First-principles data

DFT-LDA predicts that Ge-site As (site 1 of 4) in W3Mo2Ge4Si6 (space group #107) (dopant: As, 12.5%) has a density of electronic states g(E) within roughly 0.4 eV on either side of the Fermi level of 0.229 states/eV per atom.
PET-MAD-S 1.6 (machine-learned potential) predicts that Cu substituting for Ag in LiAgTa2O6 (space group R3) (1 in 4) has an energy of substitution of 0.0 eV.
HSE gives Zn2STe (space group #156) a calculated bandgap of 1.2 eV. In experiments on ZnS0.5Te0.5 (alloy), the band gap is 2.36 eV.
optB88-vdW gives the (010) facet of SnGeN2 (space group #46) (3.8 Å thin film) an electron affinity of 4.0 eV.
r2SCAN+D3(BJ)-ATM predicts that the (10-10) facet of Cd5MgS5Se (space group #157) (12.4 Å thin film) has an electron affinity of 4.1 eV.
GGA-PBE gives Ga-site Ru in gallium monophosphide (space group #156) (1 out of 18) a cell length a of 3.878 Å, a lattice parameter c of 6.375 Å, a ⟨dNN⟩ (dopant site, 4-fold coordination) of 2.278 Å and a ΔV/V (per-atom volumes) of -0.471 %.
PET-OMat-S (machine-learned potential) gives a neutral Cd monovacancy (next to 1 S and 3 Se) in Cd2SSe (space group #160) (vs. pure elements, 28 atoms/cell) a formation energy of 3.4 eV.
GGA-PBEsol predicts that the (010) surface of Sc2Sb2SeTe5 (space group Cm) (6.0 Å film) has an ionization potential (IP) of 4.9 eV.
HSE06@PBE predicts that a sheet of Bi3SbS2TeSe3 (space group Cm) (2 layers) (remark: doubtful) has an ionization potential (IP) of 6.1 eV.
GGA-PBE gives the (010) facet of Sc2TiSiO7 (space group #8) (13.2 Å thin film) a calculated bandgap of 3.7 eV.
GGA-PBE predicts that Ti-site Sc (site 2 of 2) in Ti4Si3Ge (space group #69) (1 out of 16) has a density of electronic states g(E) within roughly 0.4 eV on either side of the Fermi level of 0.629 states/eV per atom.
PBE0@PBE gives the (010) facet of tantalum(V) oxide (space group #65) (19.5 Å thin film) a calculated minimum vertical band gap of 4.451 eV. In experiments on bulk Ta2O5 (Amm2), the band gap is 4.0 eV (powder, diffuse reflectance).
LDA (VWN) predicts that MnFeNi2 (space group #47) has a magnetic moment per atom of 1.8 Bohr magnetons per atom.
GGA-PBEsol predicts that P substituting for O (site 4 of 4) in Sn3GeO8 (space group Pmmm) (1 in 16) has a total spin moment ms of the cell of 1.028 μ_B and a maximum site-projected spin moment of 0.319 μ_B.
HSE gives CdMgMoWO8 (space group #3) a calculated bandgap of 4.0 eV.
GGA-PBEsol gives a neutral Y monovacancy in YAl2N3 (space group #164) (vs. pure elements, 24 atoms/cell) (remark: doubtful: it includes the strain energy of another functional's geometry) a formation energy of 6.9 eV.
GGA-PBEsol predicts that Fe3CoNi4 (space group #6) has a D_calc of 8.984 g cm⁻³, a nearest-neighbor distance averaged over all atoms of 2.436 Å, a cell length a of 4.910 Å, a cell length b of 4.032 Å, a lattice parameter c of 4.936 Å and an interaxial angle β in the conventional cell of 119.3 deg.
GGA-PBE gives Ti substituting for Zr in rock-salt ZrN (space group Fm-3m) (1 in 16) a density of electronic states g(E) within roughly 0.4 eV on either side of the Fermi level of 0.336 states/eV per atom.
r²SCAN gives the (100) facet of PtPdSi2 (space group #31) (5.4 Å thin film) a density of electronic states g(E) within roughly 0.2 eV on either side of the Fermi level of 0.384 states/eV per atom.
HSE06@PBE gives a free-standing 2D crystal of lead(IV) fluoride (space group #139) (2-layer stack) an electron affinity of 7.9 eV.
GGA-PBE gives Ga-site Ge (next to 3 In and 6 La) in In3La3TlGa2 (space group #143) (1 out of 6) a cell length a of 7.891 Å, a lattice parameter c of 4.568 Å, a ⟨dNN⟩ (dopant site, 9-fold coordination) of 3.180 Å and a ΔV/V (per-atom volumes) of -0.196 %.
GGA-PBEsol gives Cd substituting for Al in Li3GaAl2O6 (space group C2/m) (1 in 6) a cell length a of 9.743 Å, a cell length b of 2.890 Å, a lattice parameter c of 8.242 Å, a ⟨dNN⟩ (dopant site, 6-fold coordination) of 2.164 Å and a ΔV/V (per-atom volumes) of 4.407 %.
GGA-PBE gives TiTaO4 (space group #119) (remark: doubtful) a density of electronic states g(E) within roughly 0.4 eV on either side of the Fermi level of 0.508 states/eV per atom and a degree of spin polarisation around EF of 75.37 %.
PW91 predicts that the (001) facet of Pt3Au (space group #15) (9.1 Å thin film) has a density of electronic states g(E) within roughly 0.2 eV on either side of the Fermi level of 1.270 states/eV per atom.